Simulation summary

Task: estimate the rev-vdW-DF2 result for As substituting for Se (next to 2 Hf and 1 Ta) in HfZrTa2Se8 in P2/m (6.25% As).
Answer: density of states within about 0.4 eV of the Fermi energy 0.376 states/eV per atom

Task: estimate the PBEsol result for an In atom occupying a Si lattice site (site 3 of 3) in ordered Ge₀.₇Si₀.₃ in Cm (substitution level 1/9) (remark: doubtful).
Answer: ΔE_sub 0.52 eV

Q: What does LDA give for the (100) surface of monoclinic GaAlO3 in C2/m (11.5 Å film)?
A: The mean NN distance is 1.829 angstrom, the geometric slab thickness excluding atomic radii is 9.757 angstrom and the minimum nearest-neighbour distance is 1.798 angstrom.

Task: estimate the r2SCAN+D3(BJ)-ATM result for a F atom occupying an O lattice site (next to 2 Ta) in NbO₅Ta in Pm (substitution level 1/20) (remark: doubtful: it includes the strain energy of another functional's geometry).
Answer: ΔE_sub -0.61 eV

Measurements on O2Si (phase not stated) find a mean surface energy of 0.287 J/m².
Q: What does Tersoff (force field) give for the (100) facet of low cristobalite (O₂Si) (10.2 Å thin film)?
A: The surface energy σ is 1.98 J m⁻².

Q: What does RPBE+D3 give for the (010) surface of Na3AlGeSe in Ima2 (13.8 Å film) (remark: doubtful: it includes the strain energy of another functional's geometry)?
A: The surface energy σ is 0.40 J m⁻².

Q: What does HSE06 give for BiGe₄Sb₃Se₁₀ in Pm (remark: doubtful: it includes the strain energy of another functional's geometry)?
A: The E_mix (ref. Ge₂Sb₂Se₅ and Ge₂Bi₂Se₅, both Cm) is 2.705 meV/atom.

Task: estimate the r²SCAN result for an Al atom occupying an Ir lattice site in pyrite IrO₂ (with 25% aluminum).
Answer: cell parameter a 4.820 angstrom and average distance from the dopant site to its 6 nearest neighbors 1.931 angstrom

Task: estimate the r2SCAN+D3(BJ) result for a Fe atom occupying a Ta lattice site in MoS₂Se₂Ta in P6̄m2 (substitution level 1/4).
Answer: ΔE_sub 2.51 eV

Task: estimate the LDA result for a neutral In-on-Y antisite (site 1 of 2) in Al₂GaInN₆Y₂ in P1 (36-atom host supercell).
Answer: calculated largest E_g near the Fermi energy 1.901 eV and calculated energy separation between the highest filled and lowest empty states 1.901 eV

Task: estimate the PBEsol result for the (001) surface of Co3Al4 in C2/m (4.5 Å film).
Answer: work function 4.27 eV

Q: What does PBE+D3(BJ) give for the (101̄0) facet of wurtzite AlAs (3.5 Å thin film) (remark: doubtful: it includes the strain energy of another functional's geometry)?
A: The surface energy σ is 0.73 J m⁻².

Task: estimate the SCAN result for Al₄AsIn₈P₁₀Sb in Cm (remark: doubtful: it includes the strain energy of another functional's geometry).
Answer: E_mix (ref. In₄Al₂P₅As and In₄Al₂P₅Sb, both Pm) 1.133 meV/atom

Task: estimate the PET-OMat-S (machine-learned potential) result for the (101) facet of Ru₃Ta₂Ti in P4/mmm (11.6 Å thin film).
Answer: surface energy σ 2.53 J m⁻²

Q: What does r²SCAN give for the (110) facet of BiTl in F4̄3m (14.5 Å thin film)?
A: The work function is 4.30 eV.

Q: What does PBE+D3(BJ) give for a nanosheet of Bi₂S₃Sb₂SeTe₂ in Cm (layer number N = 1) (remark: doubtful)?
A: The electron affinity χ is 4.27 eV.

Q: What does MACE-MPA-0 (machine-learned potential) give for the (0001) surface of W4Mo in R-3m (13.6 Å film)?
A: The surface energy σ is 3.92 J m⁻².

Q: What does PBEsol give for a neutral N vacancy in δ-HfN (32-atom supercell, N-rich conditions)?
A: The E_form is 3.58 eV.

In the lab, TiN (Fm-3m) shows a work function of 3.75 eV.
Task: estimate the PBEsol result for the (110) surface of rock-salt TiN in Fm-3m (8.9 Å film).
Answer: work function 3.14 eV

Q: What does r²SCAN give for the (11-20) surface of PbSnSTe in R3m (8.8 Å film)?
A: The ionization energy is 4.73 eV.

As measured, BaNiS2 (P4/nmm) has a volume of 21.82 Å³/atom (diffraction).
Q: What does PET-OMat-S (machine-learned potential) give for BaNiS₂ in P4/nmm?
A: The V/N is 22.0 Å^3/atom.

Q: What does LAK give for an I atom occupying a S lattice site (next to 1 Pt and 2 Zr) in a sheet of PtS₂Se₂Zr (with 25% iodine)?
A: The M_tot per cell is 1 μB and the max. atomic spin moment m_s is 0.307 μB.

Task: estimate the PBE result for the (112̄0) facet of A7 Sb (6.6 Å thin film).
Answer: surface energy σ 0.39 J m⁻²

Task: estimate the PET-OMAD-S (machine-learned potential) result for ordered Mg₀.₅Hg₀.₅S in P4/mmm.
Answer: V/N 19.0 Å^3/atom

Q: What does PBEsol give for a sheet of Si3H (with F for the outermost H)?
A: The electron affinity χ is 5.74 eV.

Task: estimate the PBEsol result for a neutral O vacancy (next to 3 Fe and 1 Mg) in MgGeFe4O8 in F-43m (28-atom cell).
Answer: density of states within about 0.4 eV of the Fermi energy 0.487 states/eV per atom, DOS spin polarization near E_F -49.11 %, M_tot per cell 33.93 μB and max. atomic spin moment m_s 3.585 μB

Task: estimate the r²SCAN result for Cu₃InO₂ in R3̄m.
Answer: V/N 15.7 Å^3/atom

Task: estimate the WC result for the (010) surface of Ta2S5 in Pmmn (22.5 Å film) (remark: doubtful: it includes the strain energy of another functional's geometry).
Answer: surface energy σ 0.62 J m⁻²

Q: What does PBEsol give for a neutral Ge vacancy (site 3 of 4) in ordered Sn₀.₃₇₅Si₀.₁₂₅Ge₀.₅ in P3m1 (32-atom supercell, referenced to the pure elements) (remark: doubtful)?
A: The E_form is 1.61 eV.

Q: What does r²SCAN give for an Ag atom occupying a Ti lattice site (site 2 of 3) in ordered Zr₀.₂₅Ti₀.₇₅Si in Pm (substitution level 1/12)?
A: The ΔE_sub is 3.44 eV.

Experiment gives Pt0.5Ni0.5 (alloy, Fm-3m) a formation enthalpy of -9.264 kJ/mol (298 K, solid solution, from solid Pt and Ni).
Task: estimate the vdW-DF-cx result for L10 NiPt in P4/mmm.
Answer: E_f -0.08 eV/atom

Q: What does LDA give for the (100) facet of Al₃AsP₂ in Imm2 (3.9 Å thin film)?
A: The electron affinity χ is 3.99 eV.